Computed values

La2Pd2Bi intermetallic in P4/mbm was studied in mBEEF, where its mean density of states in a window of roughly ±0.4 eV centred on EF equals 0.595 states/eV per atom.
Within SOGGA, Al2Ga2PtIr3Zr4 in Imm2 (remark: doubtful: it includes the strain energy of another functional's geometry) is found to have a mixing energy relative to Zr2Pt2GaAl and Zr2Ir2GaAl in the P-6m2 structure of -11.86 meV/atom.
Within DFT-r2SCAN, Rh3Mg2In intermetallic in P4/mmm is found to have a cell volume per atom of 15.3 Å^3/atom.
Within DFT-r2SCAN, the (010) surface of lanthanum iodide La2I5 in P21/m (8.6 Å thick film) is found to have an E_vac − E_CBM of 3.31 eV.
Within DFT-PBEsol, the (110) surface of WPd2Ag intermetallic in P4/mmm (5.9 Å thick film) is found to have a WF of 4.75 eV.
ScNi2Pt2Au intermetallic in Imm2 was studied in r2SCAN+rVV10, where its mean density of states in a window of roughly ±0.4 eV centred on EF equals 0.752 states/eV per atom.
The (10-10) surface of Ta2RuAl3 in P63/mmc (4.4 Å film) was studied in SevenNet-0 (machine-learned potential), where its surface energy γ equals 1.72 J/m^2.
Within rMS-RPBEl, the (100) surface of TaIr2Ga intermetallic in I4/mmm (8.0 Å thick film) (remark: doubtful) is found to have a mean density of states in a window of roughly ±0.2 eV centred on EF of 0.632 states/eV per atom.
The (110) surface of CeSi2 (cerium disilicide) in I41/amd (5.7 Å thick film) was studied in DFT-PBEsol, where its surface energy γ equals 1.19 J/m^2.
Within GAM, Pd replacing Ni in Ni2SiO4 (nickel orthosilicate) in Fd-3m (1/8 substitution) (remark: doubtful: it includes the strain energy of another functional's geometry) is found to have a substitutional energy of 1.84 eV.
Within DFT-HSE06, a neutral F vacancy defect (7-fold site) in Pb7F12Cl2 in P-6 (42 atoms per supercell) (remark: doubtful: the result may have an error that comes from the set-up or the analysis) is found to have an average outward movement of the atoms coordinating the defect site of -0.019 Å.
Within DFT-PBEsol, Te replacing Cu in 3R-CuLaO2 (dopant: Te, 12.5%) (remark: doubtful) is found to have a M_tot per cell of 0.123 μB and a maximum atom-resolved spin moment of 0.021 μB.
Within r2SCAN+SOC, TlAuI6 in C2/m (remark: doubtful: it includes the strain energy of another functional's geometry) is found to have a heat of formation of -0.36 eV per atom.
Within rev-vdW-DF2, HfS2Br2 in C2/m is found to have a heat of formation of -1.40 eV per atom.
Within EAM (force field), Co2Pd3Ni2 in R3m is found to have a C44 of 53.34 GPa, a Hill-averaged Poisson ratio of 0.345, a vL (polycrystal) of 4.925 km/s, a S-wave velocity of the polycrystalline material of 2.396 km/s and a ΘD (elastic) of 341.7 K.
Within GW (G₀W₀@r2SCAN), In2GaAlSe6 in C2/c is found to have a computed Eg (direct) of 1.623 eV.
The (110) surface of ZnO2 (zinc peroxide) in Pa-3 (6.9 Å thick film) was studied in DFT-HSE06, where its computed band-gap energy equals 3.26 eV. When ZnO2 (Pa-3) is measured, the band gap is 4.6 eV (nanostructure, optical absorption).
A (010) slab of cesium platinum oxide Cs4PtO4 (ca. 13 Å thick, in the ordered crystal's own setting, outermost O sites occupied by Se) was studied in DFT-PBEsol, where its IP equals 3.78 eV.
A neutral Cs vacancy defect (7-fold site) in cesium sodium vanadium oxide Cs2NaVO4 in P21/m (32 atoms per supercell) was studied in HISS, where its computed largest gap near EF equals 4.086 eV, its computed HOMO-LUMO energy gap ΔEHL equals 0.802 eV, its M_tot per cell equals 1 μB and its maximum atom-resolved spin moment equals 0.561 μB.
A neutral Hf vacancy defect (7-fold site) in Hf2BN in Cmcm (32 atoms per supercell) was studied in MVS, where its mean density of states in a window of roughly ±0.4 eV centred on EF equals 0.265 states/eV per atom.
Within DFT-HSE06, a neutral Sc vacancy defect in ordered Sc0.4Al0.6N in Imm2 (50 atoms per supercell) is found to have a computed largest gap near EF of 1.384 eV, a computed HOMO-LUMO energy gap ΔEHL of 1.376 eV, a M_tot per cell of 3 μB and a maximum atom-resolved spin moment of 0.559 μB.
Within DFT-PBEsol, the (110) surface of cesium uranium gold telluride CsUAuTe3 in Cmcm (12.5 Å thick film) is found to have a magnetic moment of 0.33 μB per atom.
Within DFT-HSE06, Ga substituting for Sn (4-fold site) in Pt2AgSn4 in R-3m (1 in 16) is found to have a mean density of states in a window of roughly ±0.4 eV centred on EF of 0.297 states/eV per atom.
Within MACE-MPA-0 (machine-learned potential), HfAgAu7 intermetallic in Fmm2 (remark: doubtful: the cell and its end members may not have kept one structure) is found to have a mixing energy relative to HfAu8 and HfAg8 in the I4/mmm structure of -20.55 meV/atom.